crystal; symmetry; case; functional; result; experiment
rhombohedral TiMo₄; R3̄m, rhombohedral; -; r2SCAN; "elongation of the equilibrium shape 1; flatness of the equilibrium shape 1; mean surface energy of the equilibrium shape 3.01 J/m²; formation energy of a 5 nm particle 0.227 eV per atom; sphericity of the equilibrium shape 0.97"; -
Ta3SiC2; P63/mmc; neutral C vacancy; r2SCAN; change of the net moment by a vacancy 0.00 μB; -
tetradymite-type Sb2Te2Se; R-3m; -; rev-vdW-DF2; volume 31 Å³/atom; volume = 30.32 Å³/atom (302 K, diffraction)
cubic Ba₄InI₃; Pm3̄m, cubic; -; r2SCAN+rVV10; "shear modulus 13 GPa; Young's modulus 32 GPa"; -